At the PET-MAD-S 1.6 (machine-learned potential) level, ZnAuNb4C2 (space group P-6m2) shows an energy of formation of -0.47 eV/atom.
According to r2SCAN meta-GGA, VZnF6 (space group R-3m) has a volume of 10.8 Å³/atom.
According to HSE06 hybrid DFT, CoNbSi (space group F-43m) has a theoretical band gap of 1.57 eV.
According to optB86b-vdW, BiAgFr2Br2Cl4 (space group I4/mmm) has a volume of 32.9 Å³/atom.
At the r2SCAN meta-GGA level, Hf2N2S (space group P63/mmc) shows a theoretical smallest direct gap of 2.337 eV.
In experiments on PtSb2 (Pa-3), the highest zone-centre phonon is 202 cm⁻¹ (single crystal, 295 K, far-infrared reflectivity). At the HSE06 hybrid DFT level, platinum diantimonide (space group Fm-3m) (remark: without LO-TO splitting) shows a top optical phonon of 130 cm-1.
At the HSE06 hybrid DFT level, Cu2BaAsP (space group I4mm) (constrained to the BaRh2AsP lattice) shows a density of states within about 0.2 eV of the Fermi level of 0.438 states/eV per atom.
In experiments on BaMoO4 (I41/a), the density is 4.975 g/cm³ (298 K) and a = 5.58, c = 12.82 Å (scheelite, synchrotron powder X-ray diffraction). At the r2SCAN meta-GGA level, scheelite-type barium molybdate shows a density of 4.908 g/cm³, a mean distance to the nearest neighbour of 1.935 Å, a lattice constant a of 5.616 Å, a lattice constant c of 12.76 Å and a mean distance from the Ba site to its 8 nearest neighbours of 2.769 Å.
At the DFT-LDA level, Cd2MgSTe2 (space group Cm) shows a mean electron mass of 0.11 m_e.
According to DFT (PBEsol), MnSr2SeO6 (space group I4/m) (remark: not the ground state) has a bulk modulus of 167 GPa.
At the AM05 level, full-Heusler Rh2LiSi (remark: without LO-TO splitting) shows a top optical phonon of 511 cm-1.
At the GW (G₀W₀@r²SCAN) level, cristobalite-type boron arsenate shows a theoretical band gap of 8.00 eV.